DFT results

Mg2MnCl6, sheet by vdW-DF -> EA 4.47 eV
NbTaFeO6 (Cm) by HSE06 -> average volume per atom 12.4 A^3/atom
Ag4SiSe4 (Cm), Pb on the Ag site (site 2 of 3), 1-in-16 replacement by PET-OMat-S (machine-learned potential) -> substitutional energy -0.30 eV
AlGaHgS3Se (P1) by PET-OMat-S (machine-learned potential) -> average volume per atom 24.4 A^3/atom
Ta6Mg3O11 (P-3m1), Br on the O site (next to 4 Ta), 1-in-22 replacement by r2SCAN+rVV10 -> substitutional energy 7.65 eV
Rh5Sc6Ge (Immm) by r2SCAN -> average volume per atom 16.9 A^3/atom
ordered Hf0.5Zr0.5SSe (P21/m) by r2SCAN+D3(BJ) -> calculated largest energy gap near the Fermi level 0.947 eV, calculated energy of the lowest unoccupied state relative to the highest occupied state 0.947 eV
hexagonal Fe3Ge by AM05 -> density of electronic states g(E) within roughly 0.4 eV on either side of the Fermi level 0.883 states/eV per atom, spin polarisation near the Fermi level -27.15 %, maximum local spin moment 2.078 μ_B [experimental value: ordered moment 2 μB (hexagonal kagome, Mn3Sn type, for Fe)]